Li<sub>2</sub>K<sub>2</sub>SeTe (P4mm) by PBEsol+D3(BJ) → calculated bandgap energy 2.65 eV
CoCu2IrS4 (Pm, monoclinic) by GW (G0W0 from r2SCAN) → calculated bandgap energy 1.32 eV
D1a Ni<sub>4</sub>W, -2.4% uniaxial strain along [110] by HSE06 → calculated bandgap energy 0.00 eV
Bi<sub>4</sub>O<sub>7</sub> (P-1), -1% biaxial strain in the (001) plane by evGW0@r2SCAN → calculated bandgap energy 2.45 eV [experiment: unstrained Bi4O7 (P-1): band gap = 1.89 eV (optical gap quoted from earlier work)]
CdIrCa<sub>2</sub>C (P4/mmm) by HSEsol → calculated bandgap energy 0.00 eV
HgZnCd<sub>2</sub>Be<sub>2</sub>S<sub>6</sub> (Cm), +1.5% shear strain between [100] and [010] by GW (G0W0 from r2SCAN) → calculated bandgap energy 2.51 eV
BaRbAs (P4/nmm), on the lattice of RbBaSb by DD-r2SCANH → calculated bandgap energy 1.41 eV
CuNiSr<sub>2</sub>Sb<sub>2</sub> (P-6m2), +2.4% biaxial strain in the (0001) plane by PBEsol → calculated bandgap energy 0.00 eV
In2GaAlP4 (R3m, #160), lattice parameters set to In2GaAlAs4 values by HSE06 → calculated bandgap energy 1.20 eV [experiment: unstrained Al0.25Ga0.25In0.5P (alloy, F-43m): band gap = 2.25 eV (disordered alloy, at direct-indirect crossover composition)]
AlBNP (Pmm2), +1.2% uniaxial strain along [001] by optB86b-vdW → calculated bandgap energy 0.00 eV
VAg<sub>3</sub>S<sub>3</sub>Se (R3m) by HSE06 → calculated bandgap energy 1.70 eV
germanium monosulfide (R-3m) by HSEsol+SOC → calculated bandgap energy 0.40 eV [experiment: GeS (orthorhombic, Pnma): band gap = 1.65 eV (direct)]
hexagonal MnCoGe (P63/mmc), +2.4% biaxial strain in the (10-10) plane, other dimensions held by PBEsol → calculated bandgap energy 0.00 eV
ordered SrS<sub>0.5</sub>Se<sub>0.5</sub> (P4/mmm), -0.75% biaxial strain in the (110) plane by RS-DDH → calculated bandgap energy 3.58 eV
CdZnSi<sub>2</sub>Ge<sub>2</sub>O<sub>10</sub> (C2) by HSE06 → calculated bandgap energy 3.97 eV
MoTa<sub>5</sub> (P4/mmm) by HSE12+SOC → calculated bandgap energy 0.00 eV